{"formula": "cooperite (platinum(II) sulfide)", "case": "(001) plane strained biaxially by -1.5%", "xc": "WC", "atomic volume [Å3/atom]": 18, "observed": "unstrained PtS (P42/mmc): volume 18.36 Å³/atom (diffraction)"}
{"formula": "MgCuZn₂Se₄", "sg": "I4̄2m", "case": "-2% [100] uniaxial strain", "xc": "r²SCAN", "atomic volume [Å3/atom]": 23}
{"formula": "Hf3TiFe8", "sg": "R3m", "case": "-0.75% biaxial strain in the (10-10) plane", "xc": "PET-OMat-S (machine-learned potential)", "atomic volume [Å3/atom]": 14}
{"formula": "Rh₃Zn₂In", "sg": "P4/mmm", "xc": "SevenNet-0 (machine-learned potential)", "atomic volume [Å3/atom]": 15}
{"formula": "gamma-CsPbI3", "sg": "Pnma", "xc": "PET-MAD-S 1.6 (machine-learned potential)", "atomic volume [Å3/atom]": 46, "observed": "volume 44.39 Å³/atom (293 K, diffraction)"}
{"formula": "C₁₂H₁₀P₂Te₂", "sg": "P1", "xc": "r²SCAN+D3(BJ)-ATM+SOC", "atomic volume [Å3/atom]": 13}
{"formula": "ordered Ga₀.₅Al₀.₅P₀.₅As₀.₅", "sg": "Pmm2", "case": "(001) plane strained biaxially by -2%", "xc": "MS2", "atomic volume [Å3/atom]": 21}
{"formula": "V₃NiGe₂Si₂", "sg": "Pmm2", "xc": "PBEsol", "atomic volume [Å3/atom]": 13}
{"formula": "Sn5CdSe6", "sg": "C2/m", "xc": "MACE-MPA-0 (machine-learned potential)", "atomic volume [Å3/atom]": 27}
{"formula": "HfTaTeSSe₂", "sg": "Pm", "xc": "rVV10", "atomic volume [Å3/atom]": 25}
{"formula": "NiAgIr6", "sg": "P4/mmm", "xc": "HSE12s", "remark": "doubtful: the run may have ended in a false, metastable or unconverged electronic or spin state", "atomic volume [Å3/atom]": 14}
{"formula": "VZrCN", "sg": "R3m", "case": "-0.5% [0001] uniaxial strain", "xc": "PBEsol", "atomic volume [Å3/atom]": 10}
{"formula": "Pd₇In", "sg": "I4/mmm", "case": "under 2.5 GPa pressure", "xc": "PBEsol", "atomic volume [Å3/atom]": 15}
{"formula": "Sc₂C (discandium carbide)", "sg": "P3̄m1", "case": "under 8 GPa pressure", "xc": "LDA", "atomic volume [Å3/atom]": 16}
{"formula": "K₂MnS₂", "sg": "Ibam", "case": "+0.75% [100] uniaxial strain", "xc": "MACE-MPA-0+D3(BJ) (machine-learned potential)", "atomic volume [Å3/atom]": 27, "observed": "unstrained K2MnS2 (Ibam): volume 27.06 Å³/atom (diffraction)"}
{"formula": "Cr₇Ge", "sg": "Pm3̄", "case": "(111) plane strained biaxially by +1%", "xc": "PBEsol", "atomic volume [Å3/atom]": 12}
{"formula": "hexagonal gadolinium oxide", "case": "(101̄0) plane strained biaxially by +1%", "xc": "r²SCAN", "atomic volume [Å3/atom]": 14, "observed": "unstrained Gd2O3 (Ia-3): volume 15.70 Å³/atom (diffraction)"}
{"formula": "Mg₅ZnSe₃Te₃", "sg": "P3m1", "case": "(112̄0) plane strained biaxially by +1.5%", "xc": "r²SCAN", "atomic volume [Å3/atom]": 30}
{"formula": "CHN₅O₃", "sg": "Cc", "case": "-1.6% [001] uniaxial strain", "xc": "PET-MAD-S 1.6+D3(BJ) (machine-learned potential)", "atomic volume [Å3/atom]": 11, "observed": "unstrained CHN5O3 (Cc): volume 11.22 Å³/atom (173 K, diffraction)"}
{"formula": "Pt₅Ni₃", "sg": "I4̄m2", "xc": "PBEsol", "atomic volume [Å3/atom]": 13}
{"formula": "Ca₂SrCuO₄", "sg": "Cmmm", "xc": "LDA", "atomic volume [Å3/atom]": 13}
{"formula": "MoSi2-type Cr₂Al", "case": "under 2 GPa pressure", "xc": "HSEsol", "atomic volume [Å3/atom]": 12}
{"formula": "PdSe₂ (palladium diselenide)", "sg": "Pnnm", "xc": "optB88-vdW", "atomic volume [Å3/atom]": 21, "observed": "PdSe2 (Pbca): volume 21.20 Å³/atom (diffraction)"}
{"formula": "GaS (gallium(II) sulfide)", "sg": "Pnnm", "case": "initialized in the P21/c phase", "xc": "PBEsol", "atomic volume [Å3/atom]": 20, "observed": "GaS (P63/mmc): volume 21.57 Å³/atom (diffraction)"}
{"formula": "CdSiN2", "sg": "I-42d", "case": "-1.2% biaxial strain in the (001) plane", "xc": "r²SCAN", "atomic volume [Å3/atom]": 12}
{"formula": "Nb₂CN", "sg": "P3̄m1", "xc": "r²SCAN", "atomic volume [Å3/atom]": 11}
{"formula": "Co₃Ag₄Cu₅", "sg": "P3m1", "xc": "SevenNet-0 (machine-learned potential)", "atomic volume [Å3/atom]": 14}
{"formula": "murdochite-type Cu₆PbO₈", "case": "under 6 GPa pressure", "xc": "optB88-vdW", "atomic volume [Å3/atom]": 13}
{"formula": "HfPdSi", "sg": "Pnma", "case": "(001) plane strained biaxially by -3%", "xc": "PBEsol", "atomic volume [Å3/atom]": 15, "observed": "unstrained HfPdSi (Pnma): volume 16.05 Å³/atom (diffraction)"}
{"formula": "Ti2CoSi2", "sg": "P4/mbm", "xc": "optB88-vdW", "atomic volume [Å3/atom]": 14}
{"formula": "HfTa2Pt2S10", "sg": "C2/m", "case": "at 4.5 GPa", "xc": "LDA", "atomic volume [Å3/atom]": 17}
{"formula": "Cd4S3Te", "sg": "Cmmm", "xc": "LDA", "atomic volume [Å3/atom]": 21}